crystal	space group	case	functional	remark	result	experiment
orthorhombic V3C2	No. 63	(010)-oriented surface, 18.6 Å thick film	r²SCAN+rVV10	-	DOS near E_F (about ±0.2 eV) 0.527 states/eV per atom	-
V3C	Cmcm	(110) surface, 8.4 Å film	HISS	-	DOS near E_F (about ±0.2 eV) 0.352 states/eV per atom	-
tetragonal ScMnGe	No. 129	-	PBEsol	-	DOS near E_F (about ±0.2 eV) 0.673 states/eV per atom; spin polarization around the Fermi energy -17.97 %; G_VRH 65.57 GPa; isotropic Young's modulus in the Voigt–Reuss–Hill (VRH) scheme 165.9 GPa; single-crystal elastic constant C11 173.8 GPa; single-crystal elastic constant C12 106.8 GPa	-
Ti2Ge	P4/nmm	(100) surface, 11.0 Å film	r²SCAN+SOC	-	DOS near E_F (about ±0.2 eV) 1.199 states/eV per atom	-
cubic HfMnIrRh	No. 216	(110)-oriented surface, 8.9 Å thick film	r²SCAN	-	DOS near E_F (about ±0.2 eV) 0.463 states/eV per atom; spin polarization around the Fermi energy -18.70 %; largest local magnetic moment (spin contribution) 4.007 μB	-
orthorhombic CeAl	No. 63	-	HSE06	-	DOS near E_F (about ±0.2 eV) 0.293 states/eV per atom; spin polarization around the Fermi energy 22.20 %; largest local magnetic moment (spin contribution) 0.968 μB	ordered moment = 1.72 μB (for Ce, by neutron scattering, on a polycrystal)
FePt2Ni8	C2/m	(100) surface, 18.5 Å film	HISS	doubtful: the cells may be in different spin or electronic states, so their differences needn't come from the stated change	DOS near E_F (about ±0.2 eV) 0.227 states/eV per atom; spin polarization around the Fermi energy 5.01 %; largest local magnetic moment (spin contribution) 3.309 μB	-
B1 AmP	-	(110)-oriented surface, 6.0 Å thick film	HLE17	-	DOS near E_F (about ±0.2 eV) 0.706 states/eV per atom; spin polarization around the Fermi energy 86.99 %; largest local magnetic moment (spin contribution) 6.673 μB	-
orthorhombic NbCo6Al5	No. 65	(010)-oriented surface, 6.1 Å thick film	vdW-DF2	-	DOS near E_F (about ±0.2 eV) 0.836 states/eV per atom; spin polarization around the Fermi energy -9.82 %	-
orthorhombic TaMn2B4	No. 71	-	r²SCAN	-	DOS near E_F (about ±0.2 eV) 0.247 states/eV per atom; spin polarization around the Fermi energy -29.77 %; largest local magnetic moment (spin contribution) 2.380 μB	-
tetragonal Fe2AlSi	No. 123	-	r²SCAN+SOC	-	DOS near E_F (about ±0.2 eV) 0.834 states/eV per atom	-
ScIrAl2	Cmcm	-	r²SCAN-L	-	DOS near E_F (about ±0.2 eV) 0.564 states/eV per atom	-